Computed values

orthorhombic In3S4 (Cmmm), -1% uniaxial deformation along [010]; HSE06; density of electronic states g(E) within roughly 0.2 eV on either side of the Fermi level: 0.116 states/eV per atom
C16H11ClO (P1), +1.5% uniaxial strain along [010]; HSE06+D3(BJ); calculated E_g^dir: 3.080 eV; hole effective mass (harmonic mean over directions): 2.866 m0
hexagonal Zr3PtPdNiAl3 (P-62m); GGA-PBEsol; formation enthalpy: -0.84 eV/atom
Hg5Al2 (C2/c); PET-OMAD-S (machine-learned potential); bulk modulus K: 51 GPa
monoclinic CuMoO4 (C2/c); r²SCAN (remark: doubtful: it includes the strain energy of another functional's geometry); formation enthalpy: -1.59 eV/atom [experiment: CuMoO4 (P-1): formation enthalpy = -225 kcal/mol (298 K)]
rhombohedral YLuO3 (R-3c); SevenNet-l3i5+D3(BJ) (machine-learned potential); elastic stiffness coefficient c11: -70.63 GPa; elastic stiffness coefficient c12: 523.5 GPa; elastic stiffness coefficient c13: 74.16 GPa; elastic stiffness coefficient c33: 171.7 GPa; elastic stiffness coefficient c44: 61.66 GPa
monoclinic La3Al15Ti5O37 (Cc); r²SCAN (remark: doubtful: the cell isn't fully relaxed); volume per atom: 10.4 Å3/atom [experiment: volume = 9.93 Å³/atom (293 K, diffraction)]
Cs3TaO4 (Imm2); HLE17; average electron effective mass: 0.59 m0
tetragonal ZrFeGa5 (P4/mmm); revTPSS; density of electronic states g(E) within roughly 0.2 eV on either side of the Fermi level: 0.352 states/eV per atom
TaNbSn4 (I422), +1.5% biaxial strain in the (110) plane; HSE12s; density of electronic states g(E) within roughly 0.2 eV on either side of the Fermi level: 0.490 states/eV per atom; E_strain: 7.138 meV atom⁻¹; mean in-plane stress σ_∥ (positive = tensile): 3.341 GPa
hexagonal ScF3 (P63/mmc); BEEF-vdW; hole effective mass (harmonic mean over directions): 2.429 m0
Ta2Co2AlBi (I-42d); GGA-PBEsol; hole effective mass (harmonic mean over directions): 0.778 m0
tetragonal Cd4SiGe3N8 (P-4); HSE06; crystal density: 6.601 g/cm^3; avg. NN distance r_NN: 1.927 Å; cell length a: 4.880 Å; c lattice constant: 8.534 Å; average distance from the Cd site to its 4 nearest neighbors: 2.270 Å
orthorhombic Hf6MoCu (Pmmm); HISS; density of electronic states g(E) within roughly 0.2 eV on either side of the Fermi level: 0.864 states/eV per atom
C8H4N2S2 (P21/c), at 2 GPa; r2SCAN+D3(BJ); hole effective mass (harmonic mean over directions): 2.022 m0
trigonal Ti4W5 (P-3m1), (10-10) biaxial strain, ε = +2%; GGA-PBEsol; calculated band gap E_g: 0.00 eV